Calculations on Cs2AgBSe4 [Pc, no. 7] with r²SCAN+rVV10 yield a volume of 33 Å³ per atom.

With DFT (r2SCAN), we obtain for FeOsIr [Amm2, no. 38] a volume of 13 Å³ per atom.

Calculations on Ba3Fe2O6 [I4/mmm] with DFT (r2SCAN) yield a volume of 16 Å³ per atom.

With DFT (r2SCAN), we obtain for mercury telluride [C2/c, no. 15] a volume of 33 Å³ per atom. In the lab, HgTe (F-43m) shows a volume of 33.85 Å³/atom (diffraction).

With DFT (r2SCAN), we obtain for LiTaO3 [R-3c] a volume of 11 Å³ per atom. As measured, LiTaO3 (R3c) has a volume of 10.57 Å³/atom (293 K, diffraction).

With r²SCAN+rVV10, we obtain for Ra2BiI [R-3m, no. 166] a volume of 50 Å³ per atom.

Calculations on Ba4Al10Sn13 [I-43m, no. 217] with r²SCAN+rVV10 yield a volume of 29 Å³ per atom.

With DFT (PBE), we obtain for Li2LaReN4 [I-42m, no. 121] a volume of 13 Å³ per atom.